Crystal & Space group & System & Method & Remark & Result & observed \\
\hline
monoclinic YScAlN3 & #13 & 2 + 2 superlattice & PET-OMAD-S (machine-learned potential) & - & bulk modulus 190 GPa & - \\
CdI2 & - & nanosheet, two layers, parallel, I over Cd & PBE+D3(BJ) & - & electron affinity 4.04 eV & - \\
CrPCl & - & nanosheet & vdW-DF-C09 & - & largest spin moment on one atom 2.451 μB & - \\
trigonal NaLiAl2S4 & #156 & 1 + 1 superlattice & SevenNet-l3i5 (machine-learned potential) & - & energy of formation -1.06 eV/atom & - \\
MoSTe & - & nanosheet & LDA & doubtful & ionization energy 5.98 eV & - \\
monoclinic HfTiZr2N4 & #10 & 2 + 2 superlattice & PBE & - & energy of formation -1.68 eV/atom & - \\
RbLaHfZrO6 & Amm2 & 2 + 2 superlattice & PBEsol & - & mean electron mass 0.71 m_e & - \\
trigonal In2GaP2Sb & #156 & - & PET-OMat-S (machine-learned potential) & - & elastic constant C44 22.92 GPa & - \\
hexagonal WMoSe2S2 & #187 & 4 + 4 superlattice & PBE+D3(BJ) & - & elastic constant C33 68.58 GPa; elastic constant C44 21.91 GPa; Poisson's ratio (Hill average) 0.203 & - \\
monoclinic IrCo2Pt & #12 & - & PBE & - & density of states within about 0.4 eV of the Fermi level 1.192 states/eV per atom; spin polarisation near the Fermi level -36.41 %; largest spin moment on one atom 1.879 μB & - \\
InS & - & nanosheet, two layers, parallel, S over S & revPBE+D3(BJ) & - & electron affinity 4.53 eV & - \\
orthorhombic Li3PSe2S2 & #42 & 1 + 1 superlattice & PET-OMAD-S (machine-learned potential) & - & bulk modulus 31 GPa & - \\
MoWB8 & Pmmm & 1 + 1 superlattice & PET-MAD-S 1.6 (machine-learned potential) & - & energy of formation -0.19 eV/atom & - \\
WS2 & - & nanosheet, two layers, turned 180°, S over W & r²SCAN+rVV10 & - & ionization energy 5.45 eV & - \\
SnZnSe2 & - & nanosheet, two layers, parallel, Se over Se & HSE03 & - & calculated band gap 0.97 eV & - \\
orthorhombic AlAg & #57 & 2 + 2 superlattice & EAM (force field) & - & volume 16.8 Å³/atom & AlAg (R-3m): volume = 17.18 Å³/atom (diffraction) \\
ZrScRu6C2 & P4/mmm & 1 + 1 superlattice & MS2 & doubtful: it includes the strain energy of another functional's geometry & energy of formation -0.29 eV/atom & - \\
HgGeSe2 & - & nanosheet, two layers, turned 180°, Se over Hg & rev-vdW-DF2 & - & density of states within about 0.2 eV of the Fermi level 0.171 states/eV per atom; binding energy of the two layers 0.287 J/m² & - \\
orthorhombic PtPdSi2 & #26 & - & MACE-MPA-0 (machine-learned potential) & - & volume 15.0 Å³/atom & - \\
Bi2Te2S & - & nanosheet, two layers, parallel, Te over S & rVV10 & - & ionization energy 5.31 eV & - \\
orthorhombic TiAlW4 & #67 & 2 + 2 superlattice & PBE & - & volume 16.1 Å³/atom & - \\
LiTaO3 & R-3c & - & PBEsol & - & hole mass (harmonic mean over directions) 1.694 m_e & - \\
LiAuPdO2 & Imm2 & - & PBE & - & density 8.767 g/cm³; mean distance to the nearest neighbour 2.076 Å; lattice constant a 2.991 Å; lattice constant b 4.442 Å; lattice constant c 9.759 Å; mean distance from Au to its 2 nearest neighbours 2.258 Å & - \\
kesterite Cu2ZnSnSe4 & #82 & - & PW91 & - & energy of formation -0.33 eV/atom & formation enthalpy = -391.91 kJ/mol (298 K, calorimetry from elements) \\
WTe2 & - & nanosheet, two layers, turned 180°, Te over W & SCAN & - & ionization energy 4.73 eV & - \\
SnSe2 & - & sheet, two layers, turned 180°, Se over Se & HSE06@PBE & - & ionization energy 6.38 eV & - \\
rhombohedral Ta2N & #166 & - & r²SCAN+rVV10 & - & density of states within about 0.4 eV of the Fermi level 0.526 states/eV per atom & - \\
trigonal TaWSe2S2 & #156 & 4 + 4 superlattice & PBE+D3(BJ) & - & density 8.431 g/cm³; mean distance to the nearest neighbour 2.501 Å; lattice constant a 3.286 Å; lattice constant c 24.73 Å; mean distance from S to its 3 nearest neighbours 2.450 Å; mean distance from Se to its 3 nearest neighbours 2.552 Å & - \\
tetragonal Ba2Bi & #139 & - & PBEsol & - & volume 42.9 Å³/atom & - \\
orthorhombic In2Al2SbAsP2 & #25 & 3 + 3 superlattice & PBEsol & - & density 4.435 g/cm³; mean distance to the nearest neighbour 2.483 Å; lattice constant a 4.138 Å; lattice constant b 25.11 Å; lattice constant c 5.860 Å; mean distance from As to its 4 nearest neighbours 2.539 Å & - \\
tetragonal Mg4SSeTe2 & #99 & - & LDA & doubtful: it includes the strain energy of another functional's geometry & energy of formation -1.07 eV/atom & - \\
cubic CsSnBr3 & #221 & - & r2SCAN & - & energy of formation -1.47 eV/atom & - \\